{"compound": "AlB2-type manganese diboride", "space_group": "P6/mmm", "method": "r2SCAN meta-GGA", "N(E) within ~0.4 eV of EF [states/eV per atom]": 0.146, "largest atomic spin magnetic moment [μ_B]": 3.052, "lab value": "ordered moment = 2.6 μB (powder, for Mn, neutron diffraction)"}
{"compound": "NaIn2GaI4", "space_group": "P2/m", "system": "neutral Na vacancy, 32-atom cell, from the pure elements", "method": "WC", "remark": "doubtful: it includes the strain energy of another functional's geometry", "defect formation enthalpy ΔHf [eV]": 2.38}
{"compound": "Hf2MoSi2", "space_group": "P4/mbm", "system": "(100) surface, 13.2-Å-thick slab", "method": "optB88-vdW", "N(E) within ~0.2 eV of EF [states/eV per atom]": 0.659}
{"compound": "Mg3Zn2In", "space_group": "P4/mmm", "system": "(110) surface, 9.2-Å-thick slab", "method": "PBEsol+D3", "work function [eV]": 3.81}
{"compound": "C54 TiSi2", "space_group": "Fddd", "system": "Cd substituting for Ti, 1 in 12", "method": "r²SCAN+SOC", "N(E) within ~0.4 eV of EF [states/eV per atom]": 0.343}
{"compound": "Ag3PSe4", "space_group": "I-42m", "method": "r2SCAN meta-GGA", "50th-percentile optical transition energy [eV]": 3.810}
{"compound": "BeZn4S3Te2", "space_group": "R3m", "system": "(11-20) surface, 7.9-Å-thick slab", "method": "EV93", "EA [eV]": 2.81}
{"compound": "CaRhCoP2", "space_group": "I-4m2", "system": "point defect Co_Rh[0], 25-atom host supercell", "method": "WC", "N(E) within ~0.4 eV of EF [states/eV per atom]": 0.605, "spin polarisation near the Fermi level [%]": 4.28, "net spin magnetic moment per cell [μ_B]": 4.941, "largest atomic spin magnetic moment [μ_B]": 0.713}
{"compound": "NiAu7", "space_group": "Fm-3m", "system": "point defect Pt_Au (next to 10 Au and 2 Ni), 1/28 substitution", "method": "HSE06 hybrid DFT", "remark": "doubtful", "N(E) within ~0.4 eV of EF [states/eV per atom]": 0.299}
{"compound": "TiV7O16", "space_group": "P1", "method": "DFT (PBEsol)", "net spin moment [μB/atom]": 0.29}
{"compound": "Ti3TaRu2", "space_group": "P4/mmm", "system": "(110) surface, 8.6 Å film", "method": "SevenNet-l3i5 (machine-learned potential)", "surface formation energy [J m-2]": 1.85}
{"compound": "In2Al2BAs5", "space_group": "R3m", "system": "point defect V_In[0] (site 2 of 2), 40-atom simulation cell, with respect to the elemental phases", "method": "AM05", "remark": "doubtful: it includes the strain energy of another functional's geometry", "defect formation enthalpy ΔHf [eV]": 1.87}
{"compound": "AcOCl", "space_group": "P4/nmm", "system": "neutral Ac vacancy, 24-atom cell", "method": "r²SCAN-L", "net spin magnetic moment per cell [μ_B]": 3, "largest atomic spin magnetic moment [μ_B]": 0.500}
{"compound": "Y4AsSe3", "space_group": "Cmmm", "system": "point defect V_Se[0] (site 2 of 2), 32-atom host supercell", "method": "DFT (PBEsol)", "N(E) within ~0.4 eV of EF [states/eV per atom]": 0.432}
{"compound": "SnGeO3", "space_group": "R-3", "method": "rVV10", "remark": "doubtful: differences from other cells or methods may come from unequal k-meshes, smearings or other settings", "conduction-band effective mass [m₀]": 0.90}
{"compound": "Ta3Mo5", "space_group": "I4/mmm", "system": "(100) surface, 9.0-Å-thick slab", "method": "EAM (force field)", "surface formation energy [J m-2]": 2.18}
{"compound": "LiCaGaN2", "space_group": "P21/c", "system": "(010) surface, 3.4-Å-thick slab", "method": "r²SCAN+D4", "computed band gap [eV]": 1.66}
{"compound": "CsPbI2Br", "space_group": "Cmc21", "method": "r2SCAN meta-GGA", "mean Br–neighbor distance (2 nearest neighbors) [Å]": 3.084}
{"compound": "Ta7Mo", "space_group": "C2/m", "system": "Nb substituting for Ta (next to 8 Ta), 1 in 28", "method": "DFT (PBEsol)", "unit-cell parameter a [Å]": 6.519, "unit-cell parameter b [Å]": 13.13, "cell parameter along the c axis [Å]": 3.241, "average nearest-neighbor distance at the 8-coordinate dopant site [Å]": 2.823, "relative change in volume per atom [%]": -0.045}
{"compound": "SrGaNbO5", "space_group": "C2/c", "method": "HSE06+BSE", "binding energy of the lowest zero-momentum exciton [eV]": 0.802, "spectral reflectance at 589 nm [%]": 13.73, "n(589 nm)": 2.177}
{"compound": "Hf2PdNiSi2", "space_group": "R3m", "method": "LAK", "cell volume per atom [Å³ per atom]": 17.6}
{"compound": "RbBS2", "space_group": "R-3c", "system": "(10-11) surface, 11.2-Å-thick slab", "method": "r²SCAN+D3(BJ)+SOC", "remark": "doubtful: it includes the strain energy of another functional's geometry", "surface formation energy [J m-2]": 0.25}
{"compound": "Sc2Bi2TeSe", "space_group": "P4mm", "method": "PET-MAD-S 1.6 (machine-learned potential)", "cell volume per atom [Å³ per atom]": 26.3}
{"compound": "triclinic RhBi2", "method": "HSE06 hybrid DFT", "N(E) within ~0.4 eV of EF [states/eV per atom]": 0.211}
{"compound": "Mn8GaGe3", "space_group": "Amm2", "method": "SevenNet-l3i5 (machine-learned potential)", "remark": "doubtful: it relaxed to a cell whose proportions differ from the given one's by over 8%", "cell volume per atom [Å³ per atom]": 13.0}
{"compound": "LaB2C", "space_group": "R-3m", "system": "point defect Y_La (3-fold site), 1/6 substitution", "method": "r²SCAN+D3(BJ)-ATM+SOC", "remark": "doubtful: it includes the strain energy of another functional's geometry", "substitution energy [eV]": -0.33}
{"compound": "Ni5Si2", "space_group": "Cccm", "method": "HSE06 hybrid DFT", "computed band gap [eV]": 0.00}
{"compound": "TaWO4", "space_group": "Cm", "system": "point defect W_Ta[0], 36-atom host supercell", "method": "r²SCAN+D3(BJ)", "mean radial shift ⟨Δr⟩ of the defect's first neighbours (negative if inward) [Å]": -0.024, "displacement d_max of the most displaced host atom [Å]": 0.037}
{"compound": "Ta2MnRu", "space_group": "P4/mmm", "system": "(110) surface, 8.7 Å film", "method": "DFT (PBEsol)", "surface formation energy [J m-2]": 2.71}
{"compound": "SrMg6La5", "space_group": "Immm", "system": "(100) surface, 8.3 Å film", "method": "r2SCAN meta-GGA", "work function [eV]": 3.13}
{"compound": "Ag2Al2STe3", "space_group": "C2", "method": "DFT (PBEsol)", "bulk modulus [GPa]": 54}
{"compound": "CaHfIr", "space_group": "P4/nmm", "system": "(100) surface, 6.7-Å-thick slab", "method": "HSE06 hybrid DFT", "work function [eV]": 3.42}